Calculated properties

We ran HSE06@PBE on trigonal ordered Mg₀.₂₅Zn₀.₇₅O [P3m1] (-1% isotropic strain within the (0001) plane) and found that its calculated band gap is 2.88 eV. In the lab, Mg0.25Zn0.75O (alloy, wurtzite, P63mc) shows a band gap of 3.8 eV (film, 300 K, optical absorption).
We ran PBE+U on SrCa2Mn2O6 [I4/mmm] and found that its net magnetic moment is 0.00 μB per atom.
When CsNaCl2 [R-3m] is calculated with r2SCAN, the volume is 30.9 Å³ per atom.
When monoclinic AuAg₉InGe (gold silver indium germanide) [Pm] is calculated with MACE-MPA-0 (machine-learned potential), the volume is 18.3 Å³ per atom.
We ran PBE on cubic FePb₂TaO₆ (iron lead tantalum oxide) [Fm3̄m] (remark: not the ground state) and found that its volume is 13.2 Å³ per atom.
When rhombohedral ordered In₀.₅Ga₀.₅AlSe₃ [R3] (+1% uniaxial strain parallel to [112̄0]) is calculated with PBEsol, the lattice constant a is 6.538 Å, the lattice constant c is 17.57 Å, the density is 5.419 g/cm³, the mean distance to the nearest neighbour is 2.545 Å, the shortest distance from Se to its first shell of neighbours is 2.525 Å and the longest distance from Se to its first shell of neighbours is 2.835 Å.
We ran PBEsol on α-B₆O (+1.6% uniaxial strain parallel to [11̄00]) and found that its volume is 7.4 Å³ per atom. In the lab, unstrained B6O (R-3m) shows a volume of 7.34 Å³/atom (diffraction).
When orthorhombic La₂IrAuSi₂ (lanthanum iridium gold silicide) [Imm2] (+3% uniaxial strain parallel to [100]) is calculated with PBEsol, the lattice constant a is 4.354 Å, the lattice constant b is 4.226 Å, the lattice constant c is 14.45 Å, the density is 9.033 g/cm³, the mean distance to the nearest neighbour is 2.642 Å and the shortest distance from Au to its first shell of neighbours is 2.478 Å.
When monoclinic RhPt₃O₈ (rhodium platinum oxide) [P2/m] is calculated with r2SCAN (remark: doubtful), the density of states within about 0.4 eV of the Fermi level is 0.254 states/eV per atom and the spin polarisation near the Fermi level is -45.46 %.
When W2MoN3 [Imm2] (Imm2 order with 50% unlike pairs) is calculated with PET-OMAD-S (machine-learned potential), the volume is 10.0 Å³ per atom.
When cubic LiH (lithium hydride) [Fm3̄m] (+3% uniaxial strain parallel to [110]) is calculated with PBE (remark: without LO-TO splitting), the highest zone-center phonon frequency is 632 cm⁻¹. When unstrained LiH (Fm-3m) is measured, the highest zone-centre phonon is 592.4 cm⁻¹.
When hexagonal ordered Pt₂Ge₁.₅Si₁.₅ [P6̄m2] (+3% uniaxial strain parallel to [112̄0]) is calculated with r2SCAN, the density of states within about 0.2 eV of the Fermi level is 0.305 states/eV per atom, the energy relative to the unstrained cell is 3.966 meV/atom and the uniaxial stress, positive in tension is 2.897 GPa.
When tetragonal Gd₂Pd₂Sn intermetallic [P4/mbm] is calculated with PBE+U, the net magnetic moment is 2.92 μB per atom.
When tetragonal ordered In₀.₅Al₀.₅Sb [P4̄m2] is calculated with PBEsol, the volume is 31.8 Å³ per atom.
We ran PBE on rhombohedral Al₇PAs₆ [R3m] and found that its calculated band gap is 1.45 eV.
We ran PBEsol on hexagonal TaC (tantalum carbide) [P6₃/mmc] and found that its density is 12.41 g/cm³, its mean distance to the nearest neighbour is 2.133 Å, its lattice constant a is 3.694 Å, its lattice constant c is 4.369 Å and its mean distance from the C site to its 4 nearest neighbours is 2.146 Å. As measured, TaC (Fm-3m) has a density of 14.48 g/cm³ (theoretical (fully dense)).
When trigonal Ge₂SiC [P3m1] (+3% isotropic strain within the (0001) plane) is calculated with PBE (remark: doubtful), the density of states within about 0.2 eV of the Fermi level is 0.103 states/eV per atom.
When trigonal GeBi₂Sb₂Te₇ [P3m1] is calculated with PBEsol (remark: doubtful: it includes the strain energy of another functional's geometry), the formation energy is -0.15 eV per atom.
We ran LDA on orthorhombic SrPbZr₂O₆ (strontium lead zirconium oxide) [Pmm2] (remark: without LO-TO splitting) and found that its highest zone-center phonon frequency is 762 cm⁻¹.
We ran r²SCAN+D3(BJ) on tetragonal Ca₂SbTaO₆ [I4/m] (at 2 gigapascals) and found that its mean electron effective mass is 0.57 electron masses.
When PtNiSi2 [Pmc21] (-3.6% uniaxial strain along [010]) is calculated with PET-OMAD-S (machine-learned potential), the energy relative to the unstrained cell is 8.715 meV/atom and the uniaxial stress, positive in tension is -5.858 GPa.
We ran revPBE on trigonal ordered In₀.₂₅Ga₀.₇₅Sb₀.₇₅As₀.₂₅ [P3m1] and found that its density of states within about 0.2 eV of the Fermi level is 0.059 states/eV per atom.
When orthorhombic Pb₂HgTe₃ (lead mercury telluride) [Immm] is calculated with PBE, the volume is 33.1 Å³ per atom.
We ran PET-OMAD-S (machine-learned potential) on B1 AgCl and found that its volume is 20.2 Å³ per atom. Experimentally, it has a volume of 21.33 Å³/atom (diffraction).